DFT results

Within PW91, the (001) surface of Ni3Sn4 (C2/m) (10.2 Å film) is found to have a work function of 4.07 eV.

The (10-10) surface of HfN (P63/mmc) (13.6 Å film) was studied in r2SCAN meta-GGA, where its work function equals 3.91 eV. When HfN (Fm-3m) is measured, the work function is 3.7 eV.

Within DFT (PBEsol), monoclinic NiRuSi2(100) (P2_1) (4.6 Å film) is found to have a work function of 4.55 eV.

Within DFT-LDA, orthorhombic Al4TaTi(010) (Amm2) (7.7 Å film) is found to have a work function of 4.55 eV.

trigonal PtSeTe(11-20) (P3m1) (7.8 Å film) was studied in DFT (PBE), where its work function equals 5.00 eV.

Within r²SCAN+SOC, tetragonal AlTh2(101) (I4/mcm) (6.7 Å film) is found to have a work function of 3.17 eV.

C54-TiSi2(100) (7.1 Å film) was studied in DFT (PBEsol), where its work function equals 3.99 eV. Experiment gives TiSi2 (Fddd) a work function of 4.53 eV (photoemission in ultrahigh vacuum).

orthorhombic LaTe2(100) (Pma2) (20.3 Å film) was studied in vdW-DF, where its work function equals 4.35 eV.

rock-salt SnSe(110) (Fm-3m) (6.3 Å film) was studied in DFT (PBE), where its work function equals 4.06 eV. Measurements on SnSe (Pnma) find a work function of 3.9 eV.

tetragonal ZrSiSe(100) (P4/nmm) (5.4 Å film) was studied in DFT (PBE), where its work function equals 4.43 eV.

Within DFT (PBE), fcc Ti(111) (14.2 Å film) is found to have a work function of 4.48 eV. In the lab, Ti (P63/mmc) shows a work function of 4.33 eV (approximate).

Within DFT (PBEsol), tetragonal ordered Ta0.5Nb0.5Ru(110) (P4/mmm) (4.3 Å film) is found to have a work function of 4.62 eV.